Simulation summary

We ran DFT (r2SCAN) on Li3NbO4 (P-43m) and found that its volume is 11.3 Å³ per atom. As measured, Li3NbO4 (C2/m) has a volume of 9.48 Å³/atom (300 K, diffraction).
We ran hybrid DFT (HSE06) on KBS2 (R-3c) and found that its calculated least direct gap is 3.76 eV.
We ran r2SCAN+rVV10 on Cs2LiCrCl6 (Fm-3m) and found that its largest atomic moment is 2.71 μB, its magnetisation is 0.00 T and its lead of parallel spins over the best other order is -2 meV per magnetic atom.
When ScRhCu3Zn (R3m) is calculated with DFT (r2SCAN), the density is 8.29 g/cm³, the energy above competing phases is 59 meV/atom, the cohesive energy is 4.12 eV/atom and the states at Fermi level is 0.71 per eV per atom.
We ran DFT (r2SCAN) on DyMoO4 (I41/a) and found that its energy of formation is -2.93 eV per atom.
When SrTa2O6 (P4/mmm) is calculated with a calculation of effective masses (r2SCAN on HSE06's structure, without spin-orbit coupling), the mean hole mass is 1.93 mₑ, the density-of-states mass of the electrons is 0.97 mₑ, the electron mass in the lightest direction is 0.30 mₑ, the electron mass in the heaviest direction is 21.69 mₑ, the electrons' distance to the next band at their edge is 0.16 eV and the density-of-states mass of the holes is 5.43 mₑ.
We ran at 0 K, the Pockels tensor on Sr2SnSe3 (P-3m1) and found that its largest clamped Pockels coefficient r is 0.00 pm/V, its largest clamped n³r over the permittivity along the field is 0.00 pm/V and its clamped n³r in the best direction is 0.0 pm/V.
When K3SbS4 (I-43m) is calculated with r2SCAN, of the electrons alone, the birefringence is 0.000 and the refractive index is 1.951.